Calculated properties

HSEsol run on Au5Cr [Cmmm, no. 65], (001) biaxial strain, ε = -0.75% finished: net magnetization = 0.00 μB per atom
SevenNet-l3i5 (machine-learned potential) run on PdPtHfMg [F-43m, no. 216] finished: lowest zone-centre optic mode frequency (negative when imaginary) = 56.34 cm-1
r2SCAN run on ordered InAs0.5Sb0.5 [Pmm2, no. 25] finished: ΔEf = -0.30 eV per atom
MS2 run on HfTiZnCu [P4mm], on the lattice of HfTiAuCu finished: computed VBM–CBM gap = 0.00 eV
r²SCAN-L run on CsRbHg2Bi2 [P4mm] finished: computed VBM–CBM gap = 0.00 eV
optB88-vdW run on AlCo2Ge [P4/mmm, no. 123], fixed Co2AlSi cell finished: net magnetization = 0.29 μB per atom
HSE06 run on B2NP [P3m1, no. 156] finished: computed VBM–CBM gap = 1.07 eV
PBEsol run on Ni5Ge [P-1] finished: V/N = 10.7 Å^3/atom
MEAM (force field) run on Cr2Co [Fd-3m], -1.5% biaxial strain in the (111) plane, other dimensions held finished: strain energy = 13.82 meV/atom, mean biaxial stress (tension positive) = -11.74 GPa
HSE06 run on RbBrF2 [P6_3/mmc, no. 194], (0001) biaxial strain, ε = -2% finished: lattice constant a = 4.500 Å, c = 12.48 Å, density ρ = 3.085 g/cm³, average distance from each atom to its closest neighbor = 2.183 Å, shortest center-to-vertex distance in the Br coordination polyhedron = 1.962 Å, maximum first-shell Br–neighbour separation r_max = 1.962 Å
r²SCAN+D4 run on orthorhombic InS finished: computed VBM–CBM gap = 1.58 eV [observed: band gap = 2.11 eV (orthorhombic, single crystal, 10 K, optical absorption)]
PET-OMAD-S (machine-learned potential) run on Zn7SeTe6 [R3m, no. 160] finished: single-crystal elastic constant C44 = 20.13 GPa, Hill-averaged Poisson ratio = 0.298, longitudinal sound velocity vl (polycrystalline) = 3.776 km s⁻¹, vt (polycrystal) = 2.026 km s⁻¹, θD^el = 224.0 K
PBEsol run on SnTiSi2O7 [C2] finished: bulk modulus K = 133 GPa
rVV10 run on alpha-PbO [P4/nmm], +0.8% uniaxial strain along [100] (remark: without LO-TO splitting) finished: highest phonon wavenumber at q = 0 (without LO–TO splitting) = 387 cm-1
PBEsol run on NbV5C2N4 [Amm2, no. 38], fixed Ta5NbC2N4 cell finished: room-temperature resistivity = 62.0 micro-ohm cm
SevenNet-l3i5 (machine-learned potential) run on pyrite-type SiN2, +1% uniaxial deformation along [111] finished: V/N = 7.6 Å^3/atom